Calculated properties

Crystal	Space group	Case	Functional	Cell volume per atom [Å³/atom]	observed
AlSb	F-43m	at 1.5 GPa	PBEsol	28	AlSb (F-43m) at ambient pressure: volume = 28.86 Å³/atom (diffraction)